{"compound": "Cs3LiNi2O4", "space_group": "I4/mmm", "method": "r²SCAN", "volume [Å³/atom]": 26.5}
{"compound": "hexagonal TaNiSi", "space_group": "P-62m, no. 189", "method": "GGA-PBE", "volume [Å³/atom]": 13.6}
{"compound": "hexagonal LaMgAg", "space_group": "P-62m, no. 189", "method": "GGA-PBE", "volume [Å³/atom]": 26.5}
{"compound": "rhombohedral AgF3", "space_group": "R-3c, no. 167", "method": "r²SCAN", "volume [Å³/atom]": 15.2}
{"compound": "hexagonal LiBeB3N4", "space_group": "P-6m2, no. 187", "method": "r2SCANh", "volume [Å³/atom]": 9.5}
{"compound": "monoclinic MnTaO4", "space_group": "Pc, no. 7", "method": "GGA-PBE", "volume [Å³/atom]": 11.2}
{"compound": "trigonal LaCoBr", "space_group": "P-3m1, no. 164", "method": "r²SCAN", "volume [Å³/atom]": 27.8}
{"compound": "orthorhombic KAlICl3", "space_group": "Pna21, no. 33", "method": "r²SCAN", "volume [Å³/atom]": 36.3}
{"compound": "Be2(CO3)Br2", "space_group": "P321", "method": "r2SCAN+rVV10", "volume [Å³/atom]": 17.2}
{"compound": "monoclinic Fe3V3Mo2O18", "space_group": "P21/m, no. 11", "method": "r²SCAN", "volume [Å³/atom]": 19.0}
{"compound": "β-TeI", "space_group": "C2/m, no. 12", "measured": "volume 37.97 Å³/atom (diffraction)", "method": "r2SCAN+rVV10", "volume [Å³/atom]": 38.7}
{"compound": "rhombohedral MnFe2GeO6", "space_group": "R3, no. 146", "method": "r2SCAN+U", "volume [Å³/atom]": 10.2}